First-principles data

Q: What does r2SCAN+rVV10 give for SrAgSb (space group #194)?
A: The volume is 28.0 Å³ per atom.
Experimentally, it has a volume of 27.93 Å³/atom (diffraction).

Q: What does r2SCAN+rVV10 give for cubic Rb$_{2}$GeF$_{6}$?
A: The volume is 16.4 Å³ per atom.
Experiment gives Rb2GeF6 (P63mc) a volume of 16.35 Å³/atom (diffraction).